First-principles data

GGA-PBE predicts that PbZrO3 [Pnma] has a ΔE (vs. Amm2 phase) of 5.37 meV/atom.
PET-MAD-S 1.6 (machine-learned potential) gives AlN$_8$Sc$_5$Y$_2$ [P4/mmm, no. 123] an enthalpy of formation of -1.95 eV atom⁻¹.
GGA-PBEsol gives S$_2$Si [C2, no. 5] a computed band gap of 2.21 eV.
PET-OMat-S (machine-learned potential) gives GeN$_4$Si$_2$ [Pm, no. 6] an enthalpy of formation of -0.78 eV atom⁻¹.
GGA-PBEsol gives Ge$_3$Ni$_2$Pd$_2$Si [Pm, no. 6] a volume per atom of 14.2 Å3/atom.
GGA-PBEsol gives rock-salt CNb [Fm-3m, no. 225] (at 1.5 gigapascals) an electronic DOS in a window of about ±0.2 eV centered on the Fermi energy of 0.357 states/eV per atom, a mean Fermi speed of 8.212 10⁵ m/s, a polarization-averaged intraband plasma energy of 7.622 eV and a mean ρ$_0$ × λ over crystal directions of 7.024 10⁻¹⁶ Ω m².
MS2 gives a sheet of In3GaSe3S (-1.5% biaxial strain in its plane) a computed E$_g$ (direct) of 1.981 eV.
Measurements on AgZn (Pm-3m) find a volume of 15.72 Å³/atom (diffraction). LDA gives beta′-AgZn [Pm-3m] a volume per atom of 14.5 Å3/atom.